Computed values

In the lab, Si (Fd-3m) shows a volume of 20.02 Å³/atom (diffraction).
Q: What does HSE06 give for diamond cubic Si (Fd-3m)?
A: The volume is 20.1 Å³/atom.

Q: What does r2SCAN give for Nb4SiC3 MAX phase?
A: The volume is 12.6 Å³/atom.

Task: estimate the PBEsol result for Hf2TaMn3 (#194).
Answer: volume 15.1 Å³/atom

Task: estimate the r2SCAN result for GdMo2SiC (#63).
Answer: volume 16.3 Å³/atom

Q: What does r2SCAN give for V6GaC4 (#63)?
A: The volume is 10.4 Å³/atom.

Q: What does r2SCAN give for Sc5N4 (#87)?
A: The volume is 12.8 Å³/atom.

Q: What does r2SCAN give for Mg2IrSn (P63/mmc)?
A: The volume is 19.2 Å³/atom.

Task: estimate the r2SCAN+rVV10 result for Cu13Si2 (#2).
Answer: volume 11.4 Å³/atom

Q: What does r2SCANh give for ZrSi2O6 (C2/c)?
A: The volume is 13.2 Å³/atom.

Task: estimate the r2SCAN result for Ca3GaN3 (#12).
Answer: volume 14.8 Å³/atom

Task: estimate the HSE06 result for PaMoO5 (#15).
Answer: volume 13.8 Å³/atom

When Mn3GaN (Pm-3m) is measured, the volume is 11.85 Å³/atom (diffraction).
Task: estimate the r2SCAN result for Mn3GaN (Pm-3m).
Answer: volume 12.7 Å³/atom

Q: What does r2SCAN give for NiRu3Al4 (#47)?
A: The volume is 12.9 Å³/atom.

Task: estimate the r2SCAN result for SrMnTeO6 (P312).
Answer: volume 13.4 Å³/atom

Q: What does r2SCAN give for Sr2Si3 (#63)?
A: The volume is 24.6 Å³/atom.

Q: What does r2SCAN give for Y3GeS2 (P-3m1)?
A: The volume is 22.9 Å³/atom.